{"formula": "MnFe3", "sg": "Imm2", "xc": "r2SCAN meta-GGA", "CIE L*": 78, "CIELAB a* (+ red, − green)": -1, "b*": 1, "CIELAB chroma C*": 1}
{"formula": "YSnSe", "sg": "I4/mmm", "xc": "r2SCAN+rVV10", "Fermi-level DOS projected onto Y 4d orbitals (per eV per Y atom)": 0.49, "Fermi-level DOS projected onto Sn 5s orbitals (per eV per Sn atom)": 0.041, "Fermi-level DOS projected onto Sn 5p orbitals (per eV per Sn atom)": 0.48, "Fermi-level DOS projected onto Se 4p orbitals (per eV per Se atom)": 0.089}
{"formula": "LuAP", "sg": "Imma", "xc": "r2SCAN shifted to the HSE06 gap", "photon energy at which the direct absorption coefficient reaches 1 μm⁻¹ [eV]": 6.83, "theoretical offset of the absorption onset above the band gap [eV]": 0.54, "photon energy at which the direct absorption coefficient reaches 10 μm⁻¹ [eV]": 7.61, "direct contribution to the absorption coefficient at 589 nm [per μm]": 0.00, "ideal solar conversion efficiency of a 0.5 micron thick PV cell without phonon-assisted absorption [%]": 0.0}
{"formula": "BaCrSbO6", "sg": "P312", "xc": "r2SCAN+U", "absolute value of the spin moment μS at the Cr site (SOC included) [μ_B]": 1.02}
{"formula": "Eu2NbVO6", "sg": "P21/c", "case": "151Eu Mössbauer spectrum", "xc": "r2SCAN meta-GGA", "δ(Eu) relative to EuF3 [mm/s]": -9.2, "quadrupole coupling eQV_zz at the Eu site [mm/s]": -11.48, "EFG tensor eigenvalue Vzz for Eu [×10²¹ V/m²]": -9.14, "asymmetry parameter η of the Eu EFG tensor": 0.33}
{"formula": "Sc4GaS3", "sg": "I4/mmm", "xc": "r2SCAN meta-GGA", "Fermi-level DOS projected onto Sc 3d orbitals (per eV per Sc atom)": 0.39, "Fermi-level DOS projected onto Ga 4s orbitals (per eV per Ga atom)": 0.002, "Fermi-level DOS projected onto Ga 4p orbitals (per eV per Ga atom)": 0.17, "Fermi-level DOS projected onto S 3p orbitals (per eV per S atom)": 0.040}
{"formula": "BiCrO4F", "sg": "C2/m", "xc": "r2SCAN meta-GGA", "electron DOS effective mass [m0]": 3.1, "NC (300 K) [cm⁻³]": 1.4e+20, "energy difference between the first and second conduction bands [eV]": 0.38, "valence-band hole effective mass [m0]": 2.6, "mdh* [m0]": 4.6, "effective density of states for holes at T = 300 K [cm⁻³]": 2.5e+20}
{"formula": "Ba2MnSi2O7Cl", "sg": "P4bm", "xc": "HSE06 hybrid DFT", "theoretical electronic band gap [eV]": 4.11}
{"formula": "copper fluoroborate", "sg": "C2/m", "xc": "r2SCAN+U+rVV10", "average QTAIM atomic volume of Cu [Å3]": 9.6, "average QTAIM atomic volume of B [Å3]": 1.0, "average QTAIM atomic volume of F [Å3]": 13.7}
{"formula": "BaPbBr2F2", "sg": "P4mm", "xc": "r2SCAN+SOC", "valence-band spin-splitting energy [meV]": 130, "SOC-induced conduction-band spin splitting [meV]": 18, "CB spin-splitting coefficient α [eV Å]": 0.31}
{"formula": "LaNi4B", "sg": "P6/mmm", "xc": "r2SCAN meta-GGA", "optical dielectric constant (real part, 633 nm)": -1.8, "dielectric loss factor ε″ at 633 nm wavelength": 28}
{"formula": "La2ScHfPt2", "sg": "Ibam", "xc": "r2SCAN meta-GGA", "unscreened intraband plasma energy [eV]": 3.64, "lowest of the three principal unscreened plasma energies [eV]": 3.24, "energy of the lowest plasmon mode [eV]": 12.16, "LSPR quality factor −ε′/ε″ (λ = 633 nm)": 0.05, "opaque-surface solar absorptance α_sol [%]": 46, "visible transmittance T_vis at a film thickness of 10 nm [%]": 26}
{"formula": "MgPd3Au2", "sg": "P-62m", "xc": "r2SCAN meta-GGA", "N(EF) including spin-orbit coupling [per eV per atom]": 0.37}
{"formula": "Mn3FeIr12", "sg": "P4/mmm", "xc": "r2SCAN meta-GGA", "absolute value of the spin moment μS at the Mn site (SOC included) [μ_B]": 3.42, "absolute value of the spin moment μS at the Fe site (SOC included) [μ_B]": 3.17, "total spin magnetic moment with spin-orbit coupling [μB per formula unit]": 0.67}
{"formula": "Na3Ca2EuBiSb2", "sg": "Amm2", "xc": "r2SCAN+rVV10", "conduction-band effective mass [m0]": 0.25}
{"formula": "FrZnGaF6", "sg": "Imma", "xc": "r2SCAN meta-GGA", "average Fr Bader charge [e]": 0.96, "average Zn Bader charge [e]": 1.54, "average Ga Bader charge [e]": 2.21, "average F Bader charge [e]": -0.78}
{"formula": "Yb3Pt4", "sg": "R-3", "xc": "r2SCAN meta-GGA", "ρλ along the worst axis [×10⁻¹⁶ Ω m²]": 35.7}
{"formula": "Cr3BO6", "sg": "Pnma", "xc": "r2SCAN+U", "conduction-band effective mass [m0]": 23.00}
{"formula": "selenium(IV) oxide", "sg": "P4_12_12", "xc": "HSE06 hybrid DFT", "theoretical electronic band gap [eV]": 3.72}
{"formula": "In3Te", "sg": "Imm2", "xc": "r2SCAN+rVV10", "electronic density of states at the Fermi level N(EF) [per eV per atom]": 0.31}
{"formula": "CaCu3V4O12", "sg": "R-3", "xc": "r2SCAN+U", "elastic stiffness C11 [GPa]": 374, "elastic stiffness C12 [GPa]": 143, "elastic stiffness C13 [GPa]": 153, "elastic stiffness C33 [GPa]": 388, "elastic stiffness C44 [GPa]": 130, "elastic stiffness C14 [GPa]": -17.7}
{"formula": "ZrIr3", "sg": "P6_3/mmc", "xc": "r2SCAN meta-GGA", "mean atomic volume [Å³ per atom]": 15.6, "measured": "ZrIr3 (Pm-3m): volume = 15.33 Å³/atom (diffraction)"}
{"formula": "Nb6RuZn", "sg": "Pm-3", "xc": "r2SCAN meta-GGA", "formation energy per atom [eV atom⁻¹]": -0.17}
{"formula": "LiSr3AuO6", "sg": "R-3c", "xc": "r2SCAN meta-GGA", "modulus of the strontium nuclear quadrupole coupling e²Qq/h [MHz]": 34.6, "Sr NQR frequency ν_NQR (highest line) [MHz]": 5.57, "EFG tensor eigenvalue Vzz for O [×10²¹ V/m²]": 15.8, "asymmetry parameter η of the O EFG tensor": 0.06, "modulus of the oxygen nuclear quadrupole coupling e²Qq/h [MHz]": 9.75, "O NQR frequency ν_NQR (highest line) [MHz]": 2.92}